BiBa4SbO [I4mm] was studied in r2SCAN+rVV10, where its bulk modulus equals 35 GPa.

Within r2SCAN+rVV10, In2MgGeN4 [Pmn21] (temperature: 300) is found to have a lattice thermal conductivity along c at 300 K by the Boltzmann equation in r2SCAN of 44.26 W/(m K).

Within r2SCAN+rVV10, BiLa3Te2 [Cmmm] is found to have a shear modulus of 30 GPa and a Young's modulus of 76 GPa.

Within r2SCAN, the Bi2Mg2Yb(20-21) surface [P-3m1] is found to have a work function of 3.67 eV.

Ta2Te [P4/nmm] was studied in Eliashberg theory (on r2SCAN's linear response, with PBEsol's spin-orbit correction), where its coherence length without defects equals 21.1 nm, its product of λ and the phonons' mean square energy in r2SCAN, with any correction for spin-orbit coupling equals 170 meV² and its logarithmic mean energy of the phonons that couple in r2SCAN, with any correction for spin-orbit coupling equals 11.4 meV.

FeCo2O4 [P4122] (temperature: 300, grain: 50) was studied in Boltzmann equation in PET-OMat, on a structure that the potential relaxed and DFT didn't, where its share of the lattice thermal conductivity that is tunnelling between modes at 300 K by the Boltzmann equation in a learned potential equals 1.82 %, its share of the heat-carrying phonons' scattering that is by four-phonon collisions at 300 K by the Boltzmann equation in a learned potential equals 3.3 %, its free path beyond which half of the heat is carried at 300 K by the Boltzmann equation in a learned potential equals 188.6 nm, its lattice thermal conductivity along a at 300 K by the Boltzmann equation in a learned potential equals 24.48 W/(m K), its lattice thermal conductivity along b at 300 K by the Boltzmann equation in a learned potential equals 24.48 W/(m K) and its lattice thermal conductivity along c at 300 K by the Boltzmann equation in a learned potential equals 28.12 W/(m K).

CoMn2O4 [I41/amd] was studied in r2SCAN, where its free path beyond which half of the heat is carried at 300 K by the Boltzmann equation in r2SCAN equals 88.0 nm and its share of the heat-carrying phonons' scattering that is by four-phonon collisions at 300 K by the Boltzmann equation in r2SCAN equals 4.0 %.

Zn2Ag3K [P6/mmm] was studied in r2SCAN, where its formation energy equals -0.01 eV/atom.

Within Boltzmann equation in the hybrid HSE06, CaMg3C4O12 [R32] (temperature: 300) is found to have a mean lattice thermal conductivity at 300 K by the Boltzmann equation in HSE06 of 3.70 W/(m K), a lattice thermal conductivity in its worst direction at 300 K by the Boltzmann equation in HSE06 of 3.40 W/(m K), a ratio of the best direction's lattice thermal conductivity to the worst's at 300 K by the Boltzmann equation in HSE06 of 1.26, a mean width of the phonons, as a share of their frequency, at 300 K by the Boltzmann equation in HSE06 of 2.47 % and a share of the lattice thermal conductivity that is tunnelling between modes at 300 K by the Boltzmann equation in HSE06 of 17.32 %.

Within r2SCAN+rVV10, Cd4NaP3 [R-3m] is found to have a shear modulus of 26 GPa and a Young's modulus of 66 GPa.

In the lab, InTe (Fm-3m) shows a volume of 29.22 Å³/atom (diffraction). Within r2SCAN+rVV10, InTe [Fm-3m] is found to have a volume of 29.6 Å³/atom.

Within linear response in r2SCAN, V2RuC [P63/mmc] is found to have an electron-phonon coupling λ in r2SCAN of 0.69.

La2MnPd9 [P4/mmm] was studied in r2SCAN, quasi-harmonic to first order, where its mean linear thermal expansion at 300 K by r2SCAN equals 14.97 10⁻⁶/K, its mean linear thermal expansion from 300 to 1000 K by r2SCAN equals 15.3 10⁻⁶/K, its mean Grüneisen parameter at 300 K by r2SCAN equals 2.40 and its thermal pressure coefficient at 300 K by r2SCAN equals 5.62 MPa/K.

MgSiAsP [Cc] (temperature: 600, bands: hse06, carriers: electrons, doping: 19) was studied in perturbation theory (r2SCAN), where its electronic permittivity, as AMSET was given it equals 8.2.

the TiBaSe3(21-30) surface [P63/mmc] was studied in r2SCAN+rVV10, where its surface energy equals 0.48 J/m2.

Sn3NiCa3 [C2/m] was studied in LDA, where its magnetic moment equals 0.00 μB/atom.

ZnCd4S5 [R3m] was studied in r2SCAN+rVV10, where its hole mass in the heaviest direction equals 3.66 mₑ, its holes' distance to the next band at their edge equals 0.00 eV, its holes' least distance to the next band, among the states near their edge equals 0.00 eV and its distance from the holes' edge to the other spin's equals 0.00 eV.

Within Boltzmann equation in r2SCAN+U, VCeO4F [Pnma] (temperature: 300) is found to have a mean lattice thermal conductivity in r2SCAN+U at 300 K of 1.67 W/(m K), a lattice thermal conductivity in its worst direction at 300 K by the Boltzmann equation in r2SCAN+U of 1.38 W/(m K), a ratio of the best direction's lattice thermal conductivity to the worst's at 300 K by the Boltzmann equation in r2SCAN+U of 1.33, a mean width of the phonons, as a share of their frequency, at 300 K by the Boltzmann equation in r2SCAN+U of 5.66 % and a share of the lattice thermal conductivity that is tunnelling between modes at 300 K by the Boltzmann equation in r2SCAN+U of 31.31 %.

CaSr3O4 [Cmmm] was studied in Boltzmann equation in r2SCAN, where its share of the lattice thermal conductivity that is tunnelling between modes in r2SCAN at 300 K equals 4.52 %, its ratio of the best direction's lattice thermal conductivity to the worst's at 300 K by the Boltzmann equation in r2SCAN equals 1.17, its lattice thermal conductivity in its worst direction at 300 K by the Boltzmann equation in r2SCAN equals 6.28 W/(m K), its mean width of the phonons, as a share of their frequency, in r2SCAN at 300 K equals 3.1 % and its mean lattice thermal conductivity at 300 K by the Boltzmann equation in r2SCAN equals 6.91 W/(m K).

BaNa2GeO4 [I-42m] was studied in HSE06, where its magnetic moment equals 0.00 μB/atom.

Within LDA, TiLiSe2 [P-3m1] is found to have a density of 5.19 g/cm³, an energy above competing phases of -7 meV/atom and a states at Fermi level of 0.57 per eV per atom.

AlSiP [R3m] was studied in HSE06, where its calculated least direct gap equals 2.58 eV.

Within r2SCAN, GaAgGeS4 [P1] is found to have a bulk modulus of 34 GPa.

AlInCu2O4 [P-3m1] was studied in HSE06, where its magnetic moment equals 0.00 μB/atom.